Rb3Cu2Cl7 (Ccce): calculated and measured properties

### Volume
| source | value | notes |
|---|---|---|
| expt. | 26.95 Å³/atom | diffraction |
| r2SCAN+U+rVV10 | 26.03 Å³/atom | calculated |
| HSE06 | 28.3 Å³/atom | calculated |
| r2SCAN+rVV10 | 25.8 Å³/atom | calculated |